First-principles data

L10 PtHg was studied in LDA, where its lattice constant a equals 2.952 Å and its lattice constant c equals 3.841 Å. In experiments on it, a = 2.971, c = 3.825 Å (diffraction).